Computed values

With DFT-PBEsol, we obtain for MgNbCo2 (space group Fm-3m, No. 225) a volume of 13.3 Å^3/atom. Calculations on Heusler TiCo2Sn (space group Fm-3m) with DFT-PBEsol yield a volume of 13.5 Å^3/atom. As measured, it has a volume of 13.96 Å³/atom (diffraction). With DFT-PBEsol, we obtain for MgCuSTe (space group Cc, No. 9) a volume of 22.5 Å^3/atom. With DFT-PBEsol, we obtain for CaAu3Sn3 (space group P21/m, No. 11) a volume of 22.9 Å^3/atom. With DFT (LDA), we obtain for rammelsbergite (nickel diarsenide) a volume of 15.8 Å^3/atom. Measurements on it find a volume of 16.29 Å³/atom (diffraction). With PET-MAD-S 1.6+D3(BJ) (machine-learned potential), we obtain for NaIrS2 (space group P-3m1) a volume of 17.5 Å^3/atom. With SevenNet-l3i5 (machine-learned potential), we obtain for Hf4TiC2N3 (space group Immm) a volume of 11.7 Å^3/atom. Calculations on CuNiV2O7 (space group Cc, No. 9) with DFT-r2SCAN yield a volume of 13.1 Å^3/atom. With DFT-r2SCAN, we obtain for Au3Ga2Al (space group Pmmn, No. 59) a volume of 17.3 Å^3/atom. With rVV10, we obtain for ZrSnS4 (space group C2/m, No. 12) a volume of 23.5 Å^3/atom. Calculations on PtCoNi2Si2 (space group P4mm, No. 99) with DFT-r2SCAN yield a volume of 11.9 Å^3/atom. With DFT-PBEsol, we obtain for PdCd3 (space group P63/mmc, No. 194) a volume of 19.3 Å^3/atom. Calculations on ordered Li0.5Na0.5PbBr3 (space group R3, No. 146) with DFT-HSE06 yield a volume of 32.1 Å^3/atom. Calculations on Ba2GeAs2 (space group P21/c, No. 14) with DFT-r2SCAN yield a volume of 31.8 Å^3/atom. With DFT-PBEsol, we obtain for ordered Cd0.8Hg0.2Te (space group Cm, No. 8) a volume of 34.2 Å^3/atom. With MACE-MPA-0 (machine-learned potential), we obtain for AgIn2Te3I (space group Cm) a volume of 38.5 Å^3/atom. Calculations on MoGeO2 (space group R-3m, No. 166) with DFT-PBEsol yield a volume of 11.7 Å^3/atom. With SevenNet-0 (machine-learned potential), we obtain for Y6Sn3N2 (space group I4/mmm, No. 139) a volume of 25.0 Å^3/atom. With DFT-r2SCAN, we obtain for Y2AlCoIr2 (space group C2/m, No. 12) a volume of 17.2 Å^3/atom. With DFT-PBEsol, we obtain for RbMn4CrS8 (space group Cm, No. 8) a volume of 16.4 Å^3/atom. Calculations on MgLaPtIn3 (space group Pmma, No. 51) with DFT-PBEsol yield a volume of 22.6 Å^3/atom. With GFN1-xTB (tight binding), we obtain for Si4CGe3 (space group Pmm2) a volume of 19.4 Å^3/atom. Calculations on CaMg2Cu4 (space group I4/mcm, No. 140) with DFT-r2SCAN yield a volume of 17.2 Å^3/atom. With DFT-r2SCAN, we obtain for TaNb6Ru7 (space group C2/m, No. 12) a volume of 15.8 Å^3/atom.